We ran HSE12s on the (10-10) face of trigonal MgZn2O3 (space group P-3m1) (5.2 Å film) and found that its calculated smallest direct gap is 1.567 eV. Experimentally, MgZn2O3 (alloy, P63mc) has a band gap of 3.99 eV (film, optical transmission).

When the (010) face of monoclinic Al5P3As2 (space group Cm) (5.9 Å film) is calculated with HISS, the calculated smallest direct gap is 1.435 eV.

We ran HISS+SOC on tetragonal La2Ni2O5 (space group P42/m) and found that its calculated smallest direct gap is 4.518 eV.

When the (001) face of tetragonal zinc(II) selenide (space group P42/mnm) (12.0 Å film) is calculated with r2SCAN+D3(BJ), the calculated smallest direct gap is 2.408 eV. In the lab, bulk ZnSe (F-43m) shows a band gap of 2.58 eV (298 K, direct).

When Rb2PdBr4Cl2 (space group I4/mmm) is calculated with DFT (PBEsol), the calculated smallest direct gap is 0.450 eV.

When Li3NbO4 (space group Pmn21) is calculated with hybrid DFT (HSE06), the calculated smallest direct gap is 7.277 eV.

We ran DFT (PBEsol) on the (11-20) surface of BaVAsO6 (space group P312) (7.5 Å film) and found that its calculated smallest direct gap is 1.621 eV.

When monoclinic HfSeTe (space group P21/m) is calculated with r2SCAN+rVV10 (remark: doubtful: the gap is so narrow that the bands may be crossed or inverted), the calculated smallest direct gap is 0.314 eV.

We ran hybrid DFT (HSE06) on BaMgH4 (space group Cmcm) and found that its calculated smallest direct gap is 3.596 eV.

When the (110) face of orthorhombic Rb2TeSe2 (space group Cmc21) (6.3 Å film) is calculated with hybrid DFT (HSE06), the calculated smallest direct gap is 2.385 eV.

We ran hybrid DFT (HSE06) on the (101) face of tetragonal silver aluminum diselenide (space group P42/m) (17.2 Å film) and found that its calculated smallest direct gap is 3.555 eV. In the lab, bulk AgAlSe2 (I-42d) shows a band gap of 2.55 eV.

When the (100) face of tetragonal RaAgPoF (space group P4/nmm) (7.0 Å film) is calculated with DFT (PBEsol), the calculated smallest direct gap is 0.644 eV.